Computed values

Compound; Symmetry; System; Functional; Remark; Result; measured
TaNb5Mo6; Immm; +1.5% equibiaxial strain in (100); r²SCAN; -; calculated band gap E_g 0.00 eV; -
TaRh2Al; P4/mmm; ε_[110] = -3%, uniaxial; PET-MAD-S 1.6 (machine-learned potential); -; "elastic strain energy 8.155 meV/atom; σ (uniaxial, tension positive) -5.931 GPa"; -
Ca2BiTaO6; Fm-3m; -; GGA-PBEsol; doubtful; conduction-band effective mass 0.60 mₑ; -
InGaPAs; Cm; +3% strain along the [001] axis, no transverse cell relaxation; GGA-PBEsol; -; "elastic strain energy 7.404 meV/atom; σ (uniaxial, tension positive) 3.289 GPa"; -
ZnTiO3; I4/mcm; -; TASK; doubtful; conduction-band effective mass 0.84 mₑ; -
ZrV2N; P4/nmm; -; HSE; -; density of electronic states g(E) within roughly 0.2 eV on either side of the Fermi level 0.681 states/eV per atom; -
MnTe; P6_3/mmc; -; GGA-PBEsol; not the ground state; atomic volume 20.8 Å^3/atom; MnTe (Fm-3m): volume 26.73 Å³/atom (diffraction)
TiCo6Al6; Immm; -2% equibiaxial strain in (001); EAM (force field); doubtful: it relaxed to a cell whose proportions differ from the given one's by over 8%; atomic volume 14.3 Å^3/atom; -
NpCuPO; P4/nmm; -; GGA-PBEsol; -; magnetic moment per atom 0.76 μ_B/atom; -
CaPdO3; P63mc; -; r2SCANh; -; calculated smallest direct gap 3.086 eV; -
CdZrO3; R-3; -; MACE-MPA-0 (machine-learned potential); -; K_0 133 GPa; -
YHfFe2CGe2; Cm; 5 GPa; GGA-PBEsol; -; density of electronic states g(E) within roughly 0.2 eV on either side of the Fermi level 0.499 states/eV per atom; -
La2GaAl2Ge; P-6m2; -; HSEsol; -; density of electronic states g(E) within roughly 0.2 eV on either side of the Fermi level 0.350 states/eV per atom; -
TaTe2; Pa-3; -; optB88-vdW; -; atomic volume 27.3 Å^3/atom; TaTe2 (C2/m): volume 26.32 Å³/atom (diffraction)
Mn5B2; C2/c; -; PET-OMat-S (machine-learned potential); -; atomic volume 9.4 Å^3/atom; -
GeSi3C3Sn; P3m1; -; rMS-RPBEl; -; atomic volume 14.2 Å^3/atom; -